DFT results

Within hybrid DFT (HSE06), C$_{8}$H$_{4}$Cl$_{2}$CuN$_{2}$S$_{4}$ (C2/m, No. 12) is found to have a highest Cu on-site moment magnitude within atom-centered spheres of 0.68 μB.
Li4FeCrO6 (P1) was studied in hybrid DFT (HSE06), where its highest Fe on-site moment magnitude within atom-centered spheres equals 3.29 μB, its highest Cr on-site moment magnitude within atom-centered spheres equals 1.62 μB and its highest O on-site moment magnitude within atom-centered spheres equals 0.14 μB.
Within hybrid DFT (HSE06), KCuMnBr$_{5}$ (C2/c, No. 15) is found to have a highest Mn on-site moment magnitude within atom-centered spheres of 4.48 μB and a highest Cu on-site moment magnitude within atom-centered spheres of 0.57 μB.
Within hybrid DFT (HSE06), CuZn2IrO6 (P21/c) is found to have a highest Ir on-site moment magnitude within atom-centered spheres of 0.82 μB and a highest O on-site moment magnitude within atom-centered spheres of 0.24 μB.
Within hybrid DFT (HSE06), KRh$_{2}$O$_{4}$ (Pm, No. 6) is found to have a highest Rh on-site moment magnitude within atom-centered spheres of 0.23 μB.
Within hybrid DFT (HSE06), Ba2Cu(BO3)2 (C2/m) is found to have a highest Cu on-site moment magnitude within atom-centered spheres of 0.72 μB.
Within hybrid DFT (HSE06), SrAg(CO$_{3}$)$_{2}$ (C2/c, No. 15) is found to have a highest Ag on-site moment magnitude within atom-centered spheres of 0.41 μB.
Within hybrid DFT (HSE06), LiNbO3-type FeScO$_{3}$ (R3c, No. 161) is found to have a highest Fe on-site moment magnitude within atom-centered spheres of 3.96 μB. In experiments on it, the ordered moment is 3.71 μB (for Fe, 5 K, neutron powder diffraction).
Ba$_{4}$La$_{2}$Cu$_{7}$O$_{15}$ (Cmmm, No. 65) was studied in hybrid DFT (HSE06), where its highest Cu on-site moment magnitude within atom-centered spheres equals 0.69 μB.
Within hybrid DFT (HSE06), CoSn$_{2}$F$_{11}$ (Ibam, No. 72) is found to have a highest Co on-site moment magnitude within atom-centered spheres of 3.18 μB and a highest F on-site moment magnitude within atom-centered spheres of 0.12 μB.
Within hybrid DFT (HSE06), Sr(VO)$_{2}$(AsO$_{4}$)$_{2}$ (P2$_{1}$2$_{1}$2$_{1}$, No. 19) is found to have a highest V on-site moment magnitude within atom-centered spheres of 0.75 μB and a highest O on-site moment magnitude within atom-centered spheres of 0.11 μB.
Within hybrid DFT (HSE06), FeSn$_{2}$F$_{11}$ (Ibam, No. 72) is found to have a highest Fe on-site moment magnitude within atom-centered spheres of 4.13 μB.
Within hybrid DFT (HSE06), C$_{26}$H$_{38}$CuN$_{4}$O$_{8}$ (P1, No. 1) is found to have a highest Cu on-site moment magnitude within atom-centered spheres of 0.74 μB.
Rb$_{4}$CeAc$_{3}$O$_{8}$ (R$\bar{3}$m, No. 166) was studied in hybrid DFT (HSE06), where its highest Ce on-site moment magnitude within atom-centered spheres equals 0.94 μB.
PtGaF$_{6}$ (P$\bar{1}$, No. 2) was studied in hybrid DFT (HSE06), where its highest Pt on-site moment magnitude within atom-centered spheres equals 0.57 μB.
Within hybrid DFT (HSE06), Cs$_{2}$AgFe$_{3}$F$_{12}$ (P$\bar{1}$, No. 2) is found to have a highest Fe on-site moment magnitude within atom-centered spheres of 4.08 μB and a highest F on-site moment magnitude within atom-centered spheres of 0.14 μB.